DFT results

At the r2SCAN level, SnSi3Ge4 (space group #156) (at 1 GPa) shows a mean atomic volume of 22.8 Å^3/atom.
In the lab, unstrained InSb (F-43m) shows a volume of 34.12 Å³/atom (diffraction). According to HSE12s, InSb (space group #63) (+3.6% biaxial strain in the (010) plane) has a mean atomic volume of 29.8 Å^3/atom.
According to HSE06, AgPdIn2Bi2 (space group #22) has a mean atomic volume of 23.6 Å^3/atom.
At the HISS level, TaTi2InB (space group #123) shows a mean atomic volume of 16.0 Å^3/atom.
According to HISS, MgHgPb2As3P (space group P1) has a mean atomic volume of 28.1 Å^3/atom.
At the HSE06 level, Zr4PtAg (space group #123) shows a mean atomic volume of 20.7 Å^3/atom.
According to r2SCAN+SOC, IrCu2Al (space group #10) has a mean atomic volume of 12.8 Å^3/atom.
According to optB86b-vdW, CsIrSe2 (space group #164) has a mean atomic volume of 25.8 Å^3/atom.
According to PBEsol, FeNi2Te4 (space group C2/m) (at 5 GPa) has a mean atomic volume of 18.3 Å^3/atom.
At the HSE06 level, LaSc2NC2 (space group P-3m1) shows a mean atomic volume of 14.5 Å^3/atom.
According to PBEsol, In6P2AsSb3 (space group #156) has a mean atomic volume of 30.3 Å^3/atom.
At the HSE06 level, Ta4ZrNb (space group #10) shows a mean atomic volume of 18.8 Å^3/atom.
At the SevenNet-0 (machine-learned potential) level, TaMoW2 (space group #225) shows a mean atomic volume of 16.6 Å^3/atom.
According to SevenNet-l3i5 (machine-learned potential), Mg2Al2O5 (space group #46) has a mean atomic volume of 10.0 Å^3/atom.
At the r2SCAN+rVV10 level, NiPtCu8 (space group #83) shows a mean atomic volume of 11.6 Å^3/atom.
According to CHGNet 0.3.0 (machine-learned potential), Be2SSe (space group P-4m2) (-1.6% uniaxial strain along [110]) has a mean atomic volume of 15.9 Å^3/atom.